Simulation summary

Compound; Space group; Method; Lattice constant a [Å]; Lattice constant b [Å]; Lattice constant c [Å]; Density [g/cm³]; Mean distance to the nearest neighbour [Å]; Shortest distance between two atoms [Å]; measured
orthorhombic PtSi; Pnma; DFT (r2SCAN); 5.622; 3.612; 5.946; 12.28; 2.418; 2.418; a = 5.577 Å (diffraction, on the paper's own axes), density 12.394 g/cm³ (MnP type, X-ray density)